When PdPtSe2O6 (space group No. 2) (-1% axial strain in the [001] direction) is calculated with r²SCAN+rVV10, the first-shell Pd bond distance (max.) is 2.024 Å.
When Nb2BiS6 (space group No. 12) is calculated with DFT-PBEsol, the Debye temperature from elastic constants is 283.6 K.
We ran SevenNet-l3i5 (machine-learned potential) on LaRuPtSi2 (space group P4/nmm) and found that its lowest zone-centre optic mode frequency (negative when imaginary) is 66.70 1/cm.
We ran DFT-PBEsol on YGe2 (space group I41/amd) (+1% biaxial strain in the (001) plane) and found that its cell volume per atom is 21 Å³ per atom.
We ran SevenNet-l3i5+D3(BJ) (machine-learned potential) on UO2F2 (space group R-3m) and found that its formation energy from the elements is -3.2 eV per atom. In experiments on it, the formation enthalpy is -1653.5 kJ/mol (298.15 K).
When Zr2FeAu (space group No. 26) is calculated with DFT-r2SCAN, the mass density is 9.817 g cm⁻³, the average nearest-neighbor distance is 2.598 Å, the length of lattice vector a is 4.289 Å, the unit-cell parameter b is 5.619 Å, the cell length c is 6.109 Å and the mean distance between the iron site and the 11 closest atoms is 2.867 Å.
When SrZrO3 (space group No. 62) (+3% biaxial strain parallel to (100), zero out-of-plane strain) is calculated with DFT-HSE06, the theoretical minimum direct band gap is 5.056 eV, the strain-induced change in total energy is 27.50 meV atom⁻¹ and the direction-averaged in-plane stress σip (positive for tension) is 9.949 GPa.
When Hf3SnSe7Te (space group No. 156) (+2.4% biaxial strain parallel to (0001), zero out-of-plane strain) is calculated with r²SCAN+rVV10, the average nearest-neighbor distance is 2.721 Å, the distance from selenium to the closest atom in its first coordination shell is 2.696 Å and the first-shell Se bond distance (max.) is 2.737 Å.
We ran DFT-HSE06 on HfZrSbAs (space group P-6m2) and found that its theoretical bandgap energy is 0.0 eV.
We ran DFT-HSE06 on Cs2PdHgBr6 (space group No. 139) and found that its theoretical minimum direct band gap is 2.628 eV.
We ran PET-OMat-S (machine-learned potential) on Ni4PtAl5 (space group No. 123) and found that its Hill-averaged shear modulus GH is 61.63 GPa, its Young's modulus (Voigt–Reuss–Hill average) is 164.2 GPa, its elastic constant C11 is 198.1 GPa, its elastic constant C12 is 142.9 GPa, its elastic constant C13 is 146.5 GPa and its elastic constant C33 is 202.4 GPa. Experimentally, Ni4PtAl5 (alloy, Pm-3m) has a Young's modulus of 184 GPa (scanning acoustic microscopy and depth-sensing indentation).
When VMoNi12In2 (space group No. 139) is calculated with DFT-r2SCAN, the cell volume per atom is 12 Å³ per atom.
We ran optB86b-vdW on Sr3As2 (space group No. 71) (remark: doubtful: it includes the strain energy of another functional's geometry) and found that its formation energy from the elements is -1.0 eV per atom. Experiment gives Sr3As2 (phase not stated) a formation enthalpy of -147.3 kcal/mol, or -1.278 eV/atom (298 K).
When Ag4TiGeSe2Te4 (space group No. 8) is calculated with DFT-HSE06, the theoretical bandgap energy is 0.6 eV.
When Zr2Fe3Co (space group No. 194) (same cell size and shape as Nb2Fe3Co) is calculated with N12, the net spin moment is 0.2 μ_B/atom.
We ran DFT-r2SCAN on TaTi2W3Al2 (space group No. 5) and found that its formation energy from the elements is -0.1 eV per atom.
We ran SevenNet-0 (machine-learned potential) on TlCoCrO6 (space group No. 149) (remark: without LO-TO splitting) and found that its highest-frequency Γ mode without LO–TO splitting is 583 1/cm.
We ran HISS+SOC on Zr3TiC2Sn2 (space group No. 156) and found that its D(E) averaged from about 0.2 eV below to about 0.2 eV above EF is 0.309 states/eV per atom.
When Ba6SnO8 (space group No. 225) ((001) in-plane biaxial strain of -1.5%) is calculated with DFT (LDA), the theoretical bandgap energy is 1.7 eV.
When Rb2Al2PbSn (space group No. 99) is calculated with DFT-PBEsol (remark: doubtful), the D(E) averaged from about 0.2 eV below to about 0.2 eV above EF is 0.179 states/eV per atom.
When C2H6Zn (space group P21/c) (at 2 GPa) is calculated with mBJ, the electron effective mass is 1.65 m₀.
When TaAuGa2 (space group No. 123) is calculated with DFT-HSE06, the theoretical bandgap energy is 0.0 eV.
When Nb2Mo2SeTe7 (space group P3m1) is calculated with rev-vdW-DF2, the cell volume per atom is 25 Å³ per atom.
When Nb3Mo3Ni2 (space group No. 99) is calculated with MACE-MPA-0 (machine-learned potential) (remark: without LO-TO splitting), the highest-frequency Γ mode without LO–TO splitting is 218 1/cm.